First-principles data

In4NAs3 [Pmm2] by DFT-r2SCAN -> lattice constant a 4.115 Å, lattice constant b 8.327 Å, lattice constant c 5.757 Å, density 5.876 g/cm³, mean distance to the nearest neighbour 2.413 Å, shortest distance from In to its first shell of neighbours 2.201 Å
Ca2HfNb3Ir4 [C222], at p = 6 GPa by DFT-r2SCAN -> lattice constant a 6.241 Å, lattice constant b 10.35 Å, lattice constant c 6.242 Å, density 10.76 g/cm³, mean distance to the nearest neighbour 2.705 Å, shortest distance from Hf to its first shell of neighbours 2.618 Å
Hf3TiS4Se4 [P-3m1] by r2SCAN+D3(BJ) -> lattice constant a 3.635 Å, lattice constant c 23.99 Å, density 6.217 g/cm³, mean distance to the nearest neighbour 2.571 Å, shortest distance from Se to its first shell of neighbours 2.569 Å, longest distance from Se to its first shell of neighbours 2.639 Å
BaPbUCoO6 [I-4m2] by DFT-PBEsol -> lattice constant a 5.704 Å, lattice constant c 8.065 Å, density 9.335 g/cm³, mean distance to the nearest neighbour 2.122 Å
Y2ScAlO6 [R-3], -1.6% axial strain in the [0001] direction by DFT-PBEsol -> lattice constant a 5.479 Å, lattice constant c 12.83 Å, density 5.164 g/cm³, mean distance to the nearest neighbour 1.979 Å, shortest distance from Sc to its first shell of neighbours 2.069 Å, longest distance from Sc to its first shell of neighbours 2.069 Å
FrK2AgAu2Bi2 [C2/m] by DFT-r2SCAN -> lattice constant a 10.89 Å, lattice constant b 6.547 Å, lattice constant c 8.384 Å, density 7.457 g/cm³, mean distance to the nearest neighbour 3.132 Å, β of the conventional cell 114.6 °
IrNiSi4 [R-3m], +0.8% axial strain in the [0001] direction by DFT-r2SCAN -> lattice constant a 3.906 Å, lattice constant c 19.38 Å, density 7.068 g/cm³, mean distance to the nearest neighbour 2.366 Å, shortest distance from Si to its first shell of neighbours 2.337 Å, longest distance from Si to its first shell of neighbours 2.749 Å
wurtzite GaP, at p = 4 GPa by DFT-HSE06 -> lattice constant a 3.794 Å, lattice constant c 6.257 Å, density 4.287 g/cm³, mean distance to the nearest neighbour 2.329 Å, shortest distance from P to its first shell of neighbours 2.329 Å, longest distance from P to its first shell of neighbours 2.339 Å [measured: GaP (P63mc): a = 3.839, c = 6.34 Å (nanostructure, powder X-ray diffraction); GaP (zincblende, F-43m) at ambient pressure: density 4.14 g/cm³ (300 K)]
NbAs2 [C2/m], relaxed from C2/m by DFT-r2SCAN -> lattice constant a 9.371 Å, lattice constant b 3.415 Å, lattice constant c 7.835 Å, density 7.386 g/cm³, mean distance to the nearest neighbour 2.609 Å, β of the conventional cell 119.5 ° [measured: a = 9.354, b = 3.381, c = 7.799 Å (on the paper's own axes), density 7.41 g/cm³ (monoclinic)]
In4Al2NAs5 [P3m1], at p = 4.5 GPa by DFT-r2SCAN -> lattice constant a 4.002 Å, lattice constant c 19.78 Å, density 5.460 g/cm³, mean distance to the nearest neighbour 2.368 Å, shortest distance from Al to its first shell of neighbours 1.847 Å, longest distance from Al to its first shell of neighbours 2.432 Å
NbWGe2Si2 [C2/m] by DFT-r2SCAN -> lattice constant a 8.765 Å, lattice constant b 3.299 Å, lattice constant c 6.609 Å, density 8.950 g/cm³, mean distance to the nearest neighbour 2.668 Å, β of the conventional cell 111.8 °
RhAl7 [P-6m2], at p = 10 GPa by DFT-r2SCAN -> lattice constant a 4.262 Å, lattice constant c 7.588 Å, density 4.059 g/cm³, mean distance to the nearest neighbour 2.480 Å, mean distance from the Al site to its first shell of neighbours 2.696 Å